In the lab, PtS2 (P-3m1) shows a formation enthalpy of -26 kcal/mol (298 K). Calculations on 1T-PtS2 with r2SCAN meta-GGA yield a formation energy of -0.45 eV per atom. Calculations on FeNbSe3 [P21/m, monoclinic] with r²SCAN+rVV10 yield a site magnetic moment (max.) of 2.81 μB, a magnetization of 0.00 T, a modulus of the electron spin polarization P(EF) of 0.00 % and a FM stabilisation energy against the most favourable competing order of -156 meV per magnetic atom. With r²SCAN+rVV10, we obtain for the neutral point defect V(In) in In4SbTe3 [I4/mmm, tetragonal] (In-rich) an E_form of 0.49 eV. With r2SCAN meta-GGA, we obtain for V6CoSi [Pm-3] a volume of 12.6 Å^3/atom. Calculations on Al15MnO32Sn8 [P1, triclinic] with r2SCAN meta-GGA yield a ρ of 4.03 g cm⁻³ and a cohesive energy (E_coh) of 5.72 eV per atom. With r²SCAN+rVV10, we obtain for the neutral point defect V(Ga) in BaGa2GeSe6 [P1, triclinic] (Ga-rich) an E_form of 3.52 eV. With HSE06 hybrid DFT, we obtain for LiPSr [P63/mmc, hexagonal] a calculated minimum vertical gap between the valence and conduction bands of 2.18 eV and a calculated band gap with SOC of 2.04 eV. With r²SCAN+rVV10, we obtain for the GeTeTh (001) surface [I4/mmm, tetragonal] an electron work function of 4.94 eV. With r²SCAN+rVV10, we obtain for GeTeZr [P4/nmm, tetragonal] a surface energy γ of the lowest-energy face in its most stable termination of 0.25 J m-2 and a WF of the most easily formed facet in its most stable termination of 4.82 eV. With r²SCAN+rVV10, we obtain for the Gd7Ir2Te2 (011) surface [Imm2, orthorhombic] a surface formation energy of 0.85 J m-2. Calculations on Ag3Cd2F7 [Cmc21, orthorhombic] with r²SCAN+rVV10 yield a formation energy of -1.80 eV per atom. With r2SCAN meta-GGA, we obtain for Ca2N2Sn [P42/mbc, tetragonal] a G of 57 GPa and a modulus of elasticity of 139 GPa. With r2SCAN meta-GGA, we obtain for the (112) surface of GdPdAl [Pnma] an electron work function of 3.73 eV. Calculations on Mg2Ir5SiB2 [P4/mbm] with r2SCAN meta-GGA yield a G of 127 GPa and a modulus of elasticity of 328 GPa. Calculations on Mg2In2S5 [P3m1] with r²SCAN+rVV10 yield a formation energy of -1.09 eV per atom. Calculations on CdMg3Se4 [Pmn21, orthorhombic] with an optimally tuned hybrid (PBE-based) yield a tuned short-range exact-exchange admixture of 39.5 % and a spatial spread of the Wannier orbital on which the hybrid functional is tuned of 2.51 Å². Calculations on S3Ta [C2/m, monoclinic] with r²SCAN+rVV10 yield a non-dispersion part of the exfoliation energy of 3.9 meV/Å^2. Calculations on the (001) surface of BaAl2Si2 [Pnma] with r2SCAN meta-GGA (remark: on (001), N next to Al, H to Si) yield a r²SCAN barrier height ΔE‡ for dissociating adsorbed NH3 of 0.79 eV, a kinetic barrier to dissociative adsorption of NH3 gas with the r2SCAN meta-GGA of 0.11 eV and a transition-state (TS) energy for NH3 splitting at the r2SCAN level of 0.11 eV. With r2SCAN meta-GGA, we obtain for BHf2N [Cmcm, orthorhombic] a G of 147 GPa and a modulus of elasticity of 363 GPa. With r2SCAN meta-GGA, we obtain for As4BeGe2Hg [I-4, tetragonal] a net magnetic moment μ of 0.00 Bohr magnetons per atom. With r2SCAN meta-GGA, we obtain for B8NiPd15 [Cm, monoclinic] a formation energy of -0.26 eV per atom. With r²SCAN+U, we obtain for BaFe2O9P2 [Pnma, orthorhombic] a G of 36 GPa and a modulus of elasticity of 93 GPa. Calculations on WC-type HfS with r²SCAN, at 300 K with vibrations yield a mean atomic volume at T = 300 K (r²SCAN, lattice vibrations included) of 17.26 Å^3/atom. In the lab, GaK2NaP2 (Ibam) shows a volume of 25.56 Å³/atom (diffraction). With r²SCAN+rVV10, we obtain for GaK2NaP2 [Ibam, orthorhombic] a volume of 24.9 Å^3/atom. With r2SCAN meta-GGA, we obtain for N5Ta3 [Cmcm, orthorhombic] a K0 of 259 GPa. With HSE06 hybrid DFT, we obtain for Ca2MoO4 [Pbca, orthorhombic] a net magnetic moment μ of 0.00 Bohr magnetons per atom. With HSE06 hybrid DFT, we obtain for zinc-blende GeSi [F-43m, cubic] a calculated minimum vertical gap between the valence and conduction bands of 2.54 eV. Calculations on Ag2BeGeS4 [I-4, tetragonal] with r²SCAN+rVV10 yield an elongation of the Wulff shape of 1.08, an equilibrium morphology flatness of 1, a proportion of the equilibrium particle surface occupied by the dominant facet type of 60 %, a surface energy weighted by Wulff facet area fractions of 0.64 J m-2, an E_f of a 5 nm nanoparticle of -0.430 eV per atom and a particle sphericity from the Wulff construction of 0.93. Calculations on Ti3AlN [Pm-3m] with r²SCAN, harmonic yield a lowest Γ-point optical phonon frequency (r2SCAN, negative if imaginary) of 137 1/cm, a r2SCAN frequency of the highest-lying Γ phonon before the LO-TO correction of 640 1/cm, a softest cell-doubling zone-boundary phonon in r2SCAN (imaginary frequencies given as negative) of -117 1/cm, a softest unstable phonon frequency calculated with the r2SCAN functional (negative, or 0 if there is none) of -117 1/cm and a highest phonon frequency calculated with r2SCAN of 640 1/cm. With r²SCAN+rVV10, we obtain for the B2Pt5 (111) surface [C2/c, monoclinic] a surface formation energy of 2.00 J m-2. Calculations on HgO2Zn [R-3m, rhombohedral] with HSE06 hybrid DFT yield a calculated minimum vertical gap between the valence and conduction bands of 2.32 eV and a calculated band gap with SOC of 2.29 eV. With r²SCAN+rVV10, we obtain for Cu2Ge3Y2 [Cmcm, orthorhombic] a surface energy γ of the lowest-energy face in its most stable termination of 0.81 J m-2 and a WF of the most easily formed facet in its most stable termination of 4.22 eV.